Calculated properties

Crystal	Space group	Case	Method	Remark	Result	experiment
TaV2MoO6	R3	-	HSE06	doubtful	maximum atom-resolved spin moment 2.514 Bohr magnetons	-
ScNiBi	F-43m	using the YNiBi cell parameters	PBEsol	-	maximum atom-resolved spin moment 0.000 Bohr magnetons	-
Fr2MoAgCl6	Fm-3m	using the Fr2MoAgBr6 cell parameters	HSE06	-	maximum atom-resolved spin moment 2.375 Bohr magnetons	-
MnCu2SiS4	Pmn2_1	-	PBEsol	-	maximum atom-resolved spin moment 4.045 Bohr magnetons	ordered moment 4.1 μB (for Mn, 2 K, neutron powder diffraction)
LuGdO4	Cm	-	HSE06	-	maximum atom-resolved spin moment 6.851 Bohr magnetons	-
Mn5HgS2Te4	P3m1	using the Cd5HgS2Te4 cell parameters	HSE06	-	maximum atom-resolved spin moment 4.731 Bohr magnetons	-
CdMnTe2	Pmm2	-	HSE06	not the ground state	maximum atom-resolved spin moment 4.692 Bohr magnetons	-
FeTaTe3	P2_1/m	-	HSE12	-	maximum atom-resolved spin moment 3.101 Bohr magnetons	-
BaNi3O4	Cmmm	using the BaCu3O4 cell parameters	HSE06	-	maximum atom-resolved spin moment 1.633 Bohr magnetons	-
VSnO4	Cmmm	-	PBEsol	-	maximum atom-resolved spin moment 0.852 Bohr magnetons	-
GdScO2	R-3m	at 12 GPa	SCAN+rVV10	-	maximum atom-resolved spin moment 6.834 Bohr magnetons	-
NaNdSe2	R-3m	-	PBEsol+SOC	-	maximum atom-resolved spin moment 2.902 Bohr magnetons; magnitude of the largest atomic orbital magnetic moment 1.969 Bohr magnetons	-